Calculated properties

| Compound | Symmetry | Theory | Remark | Atomic volume [Å3/atom] | lab value |
|---|---|---|---|---|---|
| triclinic Sn3Si | P1, triclinic | MACE-MPA-0 (machine-learned potential) | doubtful | 28.6 | - |
| triclinic Zn3CdGe2Si2O12 | P1, triclinic | r2SCAN meta-GGA | - | 9.1 | - |
| Cd5SeTe4 | R3m | bond-order (force field) | - | 32.7 | - |
| rock-salt germanium carbide | Fm-3m, cubic | MACE-MPA-0 (machine-learned potential) | - | 11.0 | - |
| monoclinic Al3PSb2 | Cm, monoclinic | r2SCAN meta-GGA | - | 26.2 | - |
| wüstite (ferrous oxide) | - | DFT (PBE) | - | 10.0 | volume 10.12 Å³/atom (298 K, diffraction) |
| ferroelectric LN | R3c, rhombohedral | DFT-LDA | - | 10.2 | volume 10.62 Å³/atom (diffraction) |
| trigonal TiSTe | P3m1, trigonal | PBE+D3(BJ) | - | 21.7 | - |
| orthorhombic CdZnF4 | Cmmm, orthorhombic | DFT (PBEsol) | - | 13.4 | - |
| antifluorite dipotassium selenide | - | r2SCAN meta-GGA | - | 37.8 | volume 37.69 Å³/atom (diffraction) |
| rhombohedral W6Mo | R-3, rhombohedral | EAM (force field) | - | 15.9 | - |
| monoclinic Mg2ZnCd3O6 | Cm, monoclinic | SevenNet-l3i5 (machine-learned potential) | - | 14.6 | - |
| MnNiP2S6 | C2 | rev-vdW-DF2 | - | 19.1 | - |
| L21 TiFe2Sn | - | DFT (PBEsol) | - | 13.3 | volume 13.96 Å³/atom (diffraction) |
| monoclinic ZrHfTi2N4 | C2/m, monoclinic | DFT (PBEsol) | - | 10.5 | - |
| tetragonal LiSc2Ga2 | P4/mbm, tetragonal | PET-MAD-S 1.6 (machine-learned potential) | - | 19.4 | - |
| Al2S3 | R-3c | DFT (PBEsol) | - | 17.1 | - |
| SnGeO4 | I-4m2 | r2SCAN meta-GGA | - | 12.0 | - |
| hexagonal LaH2F | P6/mmm, hexagonal | PET-OMat-S (machine-learned potential) | - | 17.7 | - |
| Co6NiRuSi16 | Fm-3m | DFT (PBEsol) | - | 12.9 | - |
| Ga2AlAsSb2 | Imm2 | DFT (PBEsol) | - | 26.7 | - |
| orthorhombic TiSiO4 (titanium orthosilicate) | Cmmm, orthorhombic | PBEsol+U | - | 9.2 | - |
| orthorhombic Na2La2Sb2O | Imm2, orthorhombic | DFT (PBE) | - | 27.5 | - |
| GeSSe | P3m1 | r2SCAN+D3(BJ)-ATM | - | 21.5 | - |
| In4GaTe5 | C2/m | MACE-MPA-0 (machine-learned potential) | - | 30.0 | - |
| α-cesium lead tribromide | - | DFT (PBEsol) | - | 40.7 | volume 40.45 Å³/atom (diffraction) |
| monoclinic GaScO3 | Cm, monoclinic | MACE-MPA-0 (machine-learned potential) | - | 11.7 | - |
| monoclinic NbS2Cl2 | C2/m, monoclinic | PBE+D3(BJ) | - | 21.0 | volume 21.75 Å³/atom (diffraction) |
| hexagonal Mg3Au | P63/mmc, hexagonal | SevenNet-l3i5 (machine-learned potential) | - | 20.5 | volume 19.72 Å³/atom (diffraction) |
| trigonal CSi3 | P3m1, trigonal | DFT (PBEsol) | - | 14.5 | - |
| rhombohedral InTe (indium(II) telluride) | R3m, rhombohedral | vdW-DF-cx | - | 35.8 | InTe (Fm-3m): volume 29.22 Å³/atom (diffraction) |
| orthorhombic CsRbPb2Cl3IBr2 | Pmm2, orthorhombic | MACE-MPA-0 (machine-learned potential) | - | 42.1 | - |